compound  space group  theory  remark  result  observed
PrSmTe3  Pnma  HSE  4f levels left out  calculated Eg^dir 0.49 eV  -
Na3Sr3GaP4  P6_3mc  HSE  -  calculated Eg^dir 1.41 eV  -
Gd3Sb5O12  I-43m  HSE  -  calculated Eg^dir 4.26 eV  -
SrCoRuO3(O2)  P2_1/c  r2SCAN+U  -  calculated Eg^dir 1.86 eV  -
Y2TeS2  Pnma  HSE  -  calculated Eg^dir 0.75 eV; crystal density 5.09 g/cm^3; decomposition energy ΔEd (compound minus competing phases) 74 meV atom⁻¹  -
Li2CaSiO4  I-42m  HSE  -  calculated Eg^dir 7.80 eV  -
Zn2GeS4  I-42m  HSE  -  calculated Eg^dir 3.62 eV  -
LiInS2  Pna2_1  HSE  -  calculated Eg^dir 3.32 eV  band gap = 3.72 eV (orthorhombic wurtzite-type (beta-NaFeO2 type), single crystal, 80 K, optical absorption edge)
Mg2PbSiAs4  I-4  HSE  -  calculated Eg^dir 1.32 eV  -
PrCrTeO6  P-31c  r2SCAN+U  4f levels left out  calculated Eg^dir 3.26 eV  -
CsTaSBr4  C2  HSE  -  calculated Eg^dir 3.35 eV; calculated fundamental gap including spin–orbit effects 3.17 eV  -
HgTeO4  P2/c  HSE  -  calculated Eg^dir 3.32 eV; calculated fundamental gap including spin–orbit effects 2.85 eV; crystal density 7.29 g/cm^3; decomposition energy ΔEd (compound minus competing phases) -26 meV atom⁻¹  -
C4N6  Cmce  HSE  -  calculated Eg^dir 2.99 eV  -
CsGaP  Immm  HSE  -  calculated Eg^dir 1.23 eV; crystal density 3.85 g/cm^3; decomposition energy ΔEd (compound minus competing phases) 47 meV atom⁻¹  -
NiSb2O6  P4_2/mnm  r²SCAN  -  calculated Eg^dir 1.22 eV  NiSb2O6 (tetragonal trirutile, P42/mnm): band gap = 3.2 eV (powder, nanostructure, UV-vis absorption)
C4N4Te  P212121  HSE  -  calculated Eg^dir 2.64 eV  -